Computed values

1. CuAs2O6 (C2/m): Boltzmann equation in the hybrid HSE06 (remark: without scattering by spins) anisotropy factor κ_lat(max)/κ_lat(min) at room temperature from the BTE with the HSE06 hybrid functional 2.43, min. principal κL (300 K, BTE, HSE06) 8.95 W/(m K), average lattice thermal conductivity at room temperature (HSE06) 16.75 W/(m K)
2. Cu3Ta2O8 (P-1): Boltzmann equation in the hybrid HSE06 (remark: without scattering by spins) anisotropy factor κ_lat(max)/κ_lat(min) at room temperature from the BTE with the HSE06 hybrid functional 2.53, min. principal κL (300 K, BTE, HSE06) 3.60 W/(m K), average lattice thermal conductivity at room temperature (HSE06) 6.9 W/(m K)
3. AsSe2 (C2): Boltzmann equation in the hybrid HSE06+D3 (remark: relaxed again to a b axis 7% shorter than its try's) anisotropy factor κ_lat(max)/κ_lat(min) at room temperature from the BTE with the HSE06 hybrid functional 4.45, ratio of coherences' conductivity κC to total lattice thermal conductivity at room temperature (Boltzmann equation, HSE06) 6.75 %, mean frequency-normalised phonon linewidth at room temperature from HSE06 Boltzmann transport 1.51 %, min. principal κL (300 K, BTE, HSE06) 0.50 W/(m K), average lattice thermal conductivity at room temperature (HSE06) 1.64 W/(m K)
4. Cu3O8P2 (P-1): Boltzmann equation in the hybrid HSE06 (remark: without scattering by spins) anisotropy factor κ_lat(max)/κ_lat(min) at room temperature from the BTE with the HSE06 hybrid functional 3.60, min. principal κL (300 K, BTE, HSE06) 2.79 W/(m K), average κL at room temperature (HSE06, BTE) 6.78 W/(m K)
5. CrTiSbO6 (P42nm): Boltzmann equation in the hybrid HSE06 (remark: without scattering by spins) anisotropy factor κ_lat(max)/κ_lat(min) at room temperature from the BTE with the HSE06 hybrid functional 1.11, min. principal κL (300 K, BTE, HSE06) 19.64 W/(m K), average lattice thermal conductivity at room temperature (HSE06) 20.38 W/(m K)
6. α-Cu3O8V2 (P-1): Boltzmann equation in the hybrid HSE06 (remark: without scattering by spins) anisotropy factor κ_lat(max)/κ_lat(min) at room temperature from the BTE with the HSE06 hybrid functional 5.26, min. principal κL (300 K, BTE, HSE06) 2.10 W/(m K), average κL at room temperature (HSE06, BTE) 6.57 W/(m K)
7. La2SnSe (I41/amd): Boltzmann equation in the hybrid HSE06 (remark: without scattering by electrons; metallic, and in good metals electrons carry most of the heat; the lattice part leaves out scattering by electrons, so may be too high) anisotropy factor κ_lat(max)/κ_lat(min) at room temperature from the BTE with the HSE06 hybrid functional 1.30, min. principal κL (300 K, BTE, HSE06) 8.17 W/(m K), average κL at room temperature (HSE06, BTE) 9.82 W/(m K), HSE06 mean lattice thermal conductivity κ_lat at room temperature including boundary scattering in 20 nm grains 3.41 W/(m K)
8. GeInTe3 (P-31m): Boltzmann equation in the hybrid HSE06+D3 (remark: relaxed again to a c axis 8% shorter than its try's) anisotropy factor κ_lat(max)/κ_lat(min) at room temperature from the BTE with the HSE06 hybrid functional 2.21, ratio of coherences' conductivity κC to total lattice thermal conductivity at room temperature (Boltzmann equation, HSE06) 7.26 %, mean frequency-normalised phonon linewidth at room temperature from HSE06 Boltzmann transport 3.03 %, HSE06 lattice thermal conductivity along the least conductive direction at room temperature 0.90 W/(m K), average κL at room temperature (HSE06, BTE) 1.64 W/(m K) [experimental value: GeInTe3 (R-3): thermal conductivity = 0.75 W/(m K) (polycrystal, 95% dense, 295 K, laser flash)]
9. Ho2CuS (Cmcm): Boltzmann equation in the hybrid HSE06 (remark: without scattering by electrons; metallic, and in good metals electrons carry most of the heat; the lattice part leaves out scattering by electrons, so may be too high) anisotropy factor κ_lat(max)/κ_lat(min) at room temperature from the BTE with the HSE06 hybrid functional 3.54, min. principal κL (300 K, BTE, HSE06) 1.96 W/(m K), average lattice thermal conductivity at room temperature (HSE06) 5.13 W/(m K)
10. Mn2Nb2O9Zn2 (P-3c1): Boltzmann equation in the hybrid HSE06 (remark: without scattering by spins) anisotropy factor κ_lat(max)/κ_lat(min) at room temperature from the BTE with the HSE06 hybrid functional 1.17, min. principal κL (300 K, BTE, HSE06) 2.00 W/(m K), average κL at room temperature (HSE06, BTE) 2.12 W/(m K), HSE06 mean lattice thermal conductivity κ_lat at room temperature including boundary scattering in 50 nm grains 1.8 W/(m K)
11. NiO (Fm-3m): Boltzmann equation in the hybrid HSE06 (remark: without scattering by spins) anisotropy factor κ_lat(max)/κ_lat(min) at room temperature from the BTE with the HSE06 hybrid functional 1.00, min. principal κL (300 K, BTE, HSE06) 39.92 W/(m K), average lattice thermal conductivity at room temperature (HSE06) 39.92 W/(m K) [experimental value: thermal conductivity = 20 W/(m K) (ceramic, 300 K, 11.5% porosity)]
12. double perovskite Ba2NiO6W: Boltzmann equation in the hybrid HSE06 (remark: without scattering by spins) anisotropy factor κ_lat(max)/κ_lat(min) at room temperature from the BTE with the HSE06 hybrid functional 1.00, min. principal κL (300 K, BTE, HSE06) 5.62 W/(m K), average lattice thermal conductivity at room temperature (HSE06) 5.62 W/(m K)
13. GaO3Si (P-31m): Boltzmann equation in the hybrid HSE06 anisotropy factor κ_lat(max)/κ_lat(min) at room temperature from the BTE with the HSE06 hybrid functional 1.65, min. principal κL (300 K, BTE, HSE06) 30.78 W/(m K), mean relative phonon linewidth at room temperature (HSE06) 0.7 %, average κL at room temperature (HSE06, BTE) 44.09 W/(m K)
14. stannite-type Cu2SiTe4Zn: Boltzmann equation in the hybrid HSE06 anisotropy factor κ_lat(max)/κ_lat(min) at room temperature from the BTE with the HSE06 hybrid functional 1.27, min. principal κL (300 K, BTE, HSE06) 6.09 W/(m K), mean frequency-normalised phonon linewidth at room temperature from HSE06 Boltzmann transport 1.09 %, average lattice thermal conductivity at room temperature (HSE06) 7.2 W/(m K)
15. γ-Ni2O4Si: Boltzmann equation in the hybrid HSE06 (remark: without scattering by spins) anisotropy factor κ_lat(max)/κ_lat(min) at room temperature from the BTE with the HSE06 hybrid functional 1.00, HSE06 lattice thermal conductivity along the least conductive direction at room temperature 26.1 W/(m K), average κL at room temperature (HSE06, BTE) 26.12 W/(m K)
16. CuF4Sr (I4/mcm): Boltzmann equation in the hybrid HSE06 (remark: without scattering by spins) anisotropy factor κ_lat(max)/κ_lat(min) at room temperature from the BTE with the HSE06 hybrid functional 1.08, min. principal κL (300 K, BTE, HSE06) 3.52 W/(m K), average κL at room temperature (HSE06, BTE) 3.61 W/(m K), HSE06 mean lattice thermal conductivity κ_lat at room temperature including boundary scattering in 50 nm grains 2.3 W/(m K)
17. Ba3MoN3 (P6_3/m): Boltzmann equation in the hybrid HSE06 (remark: without scattering by electrons; metallic, and in good metals electrons carry most of the heat; the lattice part leaves out scattering by electrons, so may be too high) anisotropy factor κ_lat(max)/κ_lat(min) at room temperature from the BTE with the HSE06 hybrid functional 2.25, min. principal κL (300 K, BTE, HSE06) 1.46 W/(m K), average lattice thermal conductivity at room temperature (HSE06) 2.07 W/(m K)
18. stannite-type Cu2FeGeSe4: Boltzmann equation in the hybrid HSE06 (remark: without scattering by spins) anisotropy factor κ_lat(max)/κ_lat(min) at room temperature from the BTE with the HSE06 hybrid functional 1.10, min. principal κL (300 K, BTE, HSE06) 5.40 W/(m K), average lattice thermal conductivity at room temperature (HSE06) 5.74 W/(m K)